First-principles data

Cu3Au-type PtCu<sub>3</sub> / PBE / volume 12.9 Å³/atom
CsKS (space group P63mc) / PBE / volume 36.5 Å³/atom
LiFe<sub>2</sub>F<sub>6</sub> (space group P2, no. 3) / r2SCAN+U / volume 11.2 Å³/atom [experiment: LiFe2F6 (P42nm): volume = 11.34 Å³/atom (diffraction)]
MnCr<sub>2</sub>O<sub>8</sub> (space group P-1, no. 2) / r2SCAN+U / volume 13.6 Å³/atom
Tl<sub>2</sub>MnPdCl<sub>6</sub> (space group C2, no. 5) / r2SCAN+U / volume 24.7 Å³/atom
KNa2BiF6 (space group R3) / r2SCAN+rVV10 / volume 15.6 Å³/atom
V(OH)<sub>3</sub> (space group Cc, no. 9) / r²SCAN / volume 7.5 Å³/atom
Cu<sub>3</sub>O<sub>4</sub> (space group Fd-3m, no. 227) / PBE / volume 10.3 Å³/atom
AlGeSbO<sub>6</sub> (space group P312, no. 149) / r²SCAN / volume 9.7 Å³/atom
NaFe2F6 (space group P-31c) / r2SCAN+U / volume 13.0 Å³/atom
RbCuFeF<sub>7</sub> (space group Cm, no. 8) / r2SCAN+U / volume 13.9 Å³/atom
β-FeB (space group Pnma) / PBE / volume 8.0 Å³/atom [experiment: volume = 8.23 Å³/atom (300 K, diffraction)]